- tetragonal Mg₂Zn₃S₅ (I4̄m2, tetragonal): DFT-r2SCAN theoretical minimum vertical band gap 3.106 eV
- PtOF2 (Pca21), sheet, 1 layer: DFT-r2SCAN theoretical minimum vertical band gap 1.078 eV
- HgZn4Te5 (I-4m2), (100) surface, 8.7 Å film: DFT-HSE06 theoretical minimum vertical band gap 2.059 eV
- La2GeI2 (P-3m1): PBEsol+D3 theoretical minimum vertical band gap 0.285 eV
- rhombohedral YScCS(112̄0) (R3m, rhombohedral), 5.3 Å film: DFT-HSE06 theoretical minimum vertical band gap 1.010 eV
- triclinic BaI₄(100) (P1̄, triclinic), 5.7 Å film: MS1 theoretical minimum vertical band gap 2.103 eV
- rhombohedral ScGeBiTe₄ (R3m, rhombohedral), two-dimensional structure, 1 layer: DFT-HSE06 theoretical minimum vertical band gap 1.292 eV
- tetragonal ScZrTaO₆(100) (P4₂nm, tetragonal), 9.6 Å film: DFT-HSE06 theoretical minimum vertical band gap 5.215 eV
- rhombohedral LiLa₂TaO₆(112̄0) (R3̄, rhombohedral), 11.3 Å film: DFT-PBEsol (remark: doubtful: the cells may differ in a second way, such as a distortion that only some of them made, so their differences needn't come from the stated change) theoretical minimum vertical band gap 3.877 eV
- MgHgZnS3 (Imm2), (010) surface, 8.0 Å film: DFT-HSE06 theoretical minimum vertical band gap 2.536 eV
- CaAuBi (F-43m), (110) surface, 4.8 Å film: DFT-HSE06 theoretical minimum vertical band gap 0.268 eV
- tetragonal LaTaO₄ (I4₁/a, tetragonal): DFT-HSE06 theoretical minimum vertical band gap 6.502 eV
- orthorhombic Hf₂N₂Se(010) (Immm, orthorhombic), 12.3 Å film: DFT-PBEsol theoretical minimum vertical band gap 2.207 eV
- rhombohedral RbScTe₂(112̄0) (R3̄m, rhombohedral), 6.4 Å film: TASK theoretical minimum vertical band gap 1.582 eV
- Ga5P2Sb3 (Imm2), (100) surface, 6.2 Å film: DFT-PBEsol (remark: doubtful: the gap is so narrow that the bands may be crossed or inverted) theoretical minimum vertical band gap 0.243 eV [measured: GaP0.40Sb0.60 (alloy, zinc blende, F-43m): band gap = 1.04 eV (film, 300 K, spectroscopic ellipsometry)]
- triclinic CuC₂NH₂Br (P1̄, triclinic), two-dimensional structure, 1 layer: r2SCAN+D3(BJ) theoretical minimum vertical band gap 1.099 eV
- monoclinic Bi₅SbSe₂Te₇ (Cm, monoclinic), two-dimensional structure, 2 layers: HSE06+D3 theoretical minimum vertical band gap 0.918 eV
- MgCd2S2Te (P3m1): DFT-HSE06 theoretical minimum vertical band gap 1.012 eV
- tetragonal BaZrN₂ (P4/nmm, tetragonal): GW (G0W0@r2SCAN) theoretical minimum vertical band gap 2.029 eV [measured: smallest direct gap = 1.99 eV (298 K, diffuse reflectance)]
- monoclinic PbCd₂Se₃ (C2/c, monoclinic): r2SCAN+rVV10 theoretical minimum vertical band gap 1.081 eV
- BaAg2Te2 (Pnma): DFT (LDA) theoretical minimum vertical band gap 0.622 eV
- triclinic NbSe₂IBr (P1̄, triclinic), two-dimensional structure, 2 layers: r2SCAN+D3(BJ) theoretical minimum vertical band gap 1.301 eV
- tetragonal PbTe₂(100) (I4/mcm, tetragonal), 13.8 Å film: DFT-HSE06 theoretical minimum vertical band gap 0.612 eV
- monoclinic BaPbHgO₂Br₂ (Cm, monoclinic): DFT-r2SCAN theoretical minimum vertical band gap 3.221 eV
- Ga4N3P, (11-20) film, about 8 Å thick (on the ordered crystal's own axes): DFT-HSE06 theoretical minimum vertical band gap 1.265 eV
- Sb4S2SeTe3 (Cm), sheet, 2 layers: HISS+SOC theoretical minimum vertical band gap 0.265 eV
- tetragonal La₂Pd₂O₅(110) (P4₂/m, tetragonal), 9.4 Å film: HISS theoretical minimum vertical band gap 2.837 eV
- Mg2GeO4 (Fddd), (001) surface, 10.8 Å film: DFT-HSE06 theoretical minimum vertical band gap 4.648 eV [measured: Mg2GeO4 (spinel, Fd-3m): optical gap = 5.1 eV (film, spectroscopic ellipsometry)]
- rhombohedral Cd₂Hg₂STe₃(112̄0) (R3m, rhombohedral), 4.5 Å film: HSEsol theoretical minimum vertical band gap 2.268 eV
- Ga2SiSe (I-42d): HISS theoretical minimum vertical band gap 2.158 eV, hole effective mass (harmonic mean over directions) 0.224 m₀
- FrLuSe₂, thin (112̄0)-oriented layer, about 8 Å thick (on the ordered crystal's own axes), with Rb for the outermost Fr: HSEsol theoretical minimum vertical band gap 2.758 eV
- Cd2ZnS3 (Pmn21): GAM theoretical minimum vertical band gap 1.714 eV